Calculated properties

## Bi2 S1 Te2 [R$\bar{3}$m, no. 166], (0001) plane strained biaxially by +1.2%
hybrid DFT (HSE06) results
computed band gap: 0.35 eV
measured: unstrained Bi2 S1 Te2 (R-3m): band gap = 0.22 eV (polycrystal, from the Seebeck coefficient against temperature)

## N2 Pb1 V1 [R$\bar{3}$m, no. 166], at p = 8 GPa
RPBE results
computed band gap: 0.00 eV

## Mg2 S1 Se6 Si1, 2D form, isotropic in-plane strain of +1.5%
DFT-PBE results
remark: doubtful: the cells may differ in a second way, such as a distortion that only some of them made, so their differences needn't come from the stated change
computed band gap: 0.81 eV

## Ba2ZrTiO6 [Fm-3m]
PBE0 results
computed band gap: 4.56 eV
measured: Ba2ZrTiO6 (alloy, Pm-3m): band gap = 3.3 eV (diffuse reflectance)

## Hf3Si3N8 [R3]
PBE0@PBE results
computed band gap: 4.77 eV

## Ge2 Se3 Sn1 [P$\bar{3}$m1, no. 164]
HSE06@PBE results
remark: doubtful: the step to a band edge, which was taken from another method's bands, may not hold here
computed band gap: 0.00 eV

## CsSnI3 [P4/mbm]
PBE0@PBE results
computed band gap: 1.74 eV

## rock-salt PbTe [Fm$\bar{3}$m, no. 225]
GW (G0W0@PBE) results
computed band gap: 1.09 eV
measured: band gap = 0.31 eV (direct)